Computed values

Crystal  Symmetry  System  Theory  Remark  Result  observed
AuAgIn  F-43m  -  PET-OMat-S (machine-learned potential)  -  heat of formation -0.1 eV atom⁻¹  -
ordered BiSbS0.5Te2.5  P1, triclinic  neutral tellurium vacancy (site 1 of 5), 30-atom cell, from the pure elements  PET-OMAD-S (machine-learned potential)  -  formation energy 1.2 eV  -
L12 PtAu3  Pm-3m  -  PET-OMAD-S (machine-learned potential)  -  bulk modulus 187 GPa  -
BN  P-6m2, hexagonal  sheet, 5 layers  DFT (LDA)  -  E_vac − E_VBM 6.2 eV  -
K  Fm-3m, cubic  neutral interstitial hydrogen atom, 27-atom cell  DFT (PBEsol)  -  density of states N(E) averaged over approximately EF ± 0.4 eV 0.720 states/eV per atom  -
GaAlSb2  R3m  neutral Sb-on-Al antisite, 28-atom cell, from the pure elements  DFT (PBE)  -  formation energy 1.7 eV  -
Na3LiC2O6  Cm  -  DFT (PBEsol)  doubtful: it includes the strain energy of another functional's geometry  heat of formation -1.8 eV atom⁻¹  -
CuPt-ordered InGaP2  R3m  (11-20) surface, 6.1 Å film  DFT (PBE)  -  average nearest-neighbor distance ⟨dNN⟩ 2.412 Å; distance between the top and bottom atomic planes of the slab 4.660 Å; shortest interatomic distance d_min 2.344 Å  -
Mg2ZnCd3O6  Cm, monoclinic  -  DFT (PBE)  -  CBM effective mass 0.15 m0  -
YRu3B2  P6/mmm, hexagonal  hafnium substituting for yttrium, 1 in 6  vdW-DF-cx  -  density of states N(E) averaged over approximately EF ± 0.4 eV 0.627 states/eV per atom  -
SnGe2SSe2(11-20) surface  P3m1, trigonal  5.9 Å film  DFT (PBEsol)  -  calculated minimum direct band gap 0.709 eV  -
α-Si3N4  -  carbon substituting for nitrogen (site 2 of 4), 1 in 16  HSE06+D3(BJ)  doubtful: a missing or small moment may come from starting with too little spin, or none  calculated largest Eg near the Fermi energy 3.790 eV; calculated energy of the lowest unoccupied state relative to the highest occupied state 0.000 eV; total magnetic moment per cell 0.000 Bohr magnetons; max. atomic spin moment ms 0.000 Bohr magnetons  undoped Si3N4 (P31c): optical gap 5.6 eV (powder, diffuse reflectance edge)